Simulation summary

crystal & space group & case & observed & functional & cell volume per atom [Å3/atom] \\
\hline
L12 TiZn$_3$ & Pm$\bar{3}$m & -1% strain applied along the [110] axis & unstrained TiZn3 (Pm-3m): volume 15.20 Å³/atom (diffraction) & DFT-LDA & 13.8 \\
ordered Sn$_{0.5}$Si$_{0.5}$O$_2$ & Pmma & - & - & DFT (r2SCAN) & 22.1 \\